Q: What does PBEsol give for vacancy-ordered double perovskite SnRb2Cl6?
A: The calculated minimum direct band gap is 2.439 eV.
As measured, it has an optical gap of 4.42 eV (powder, diffuse reflectance).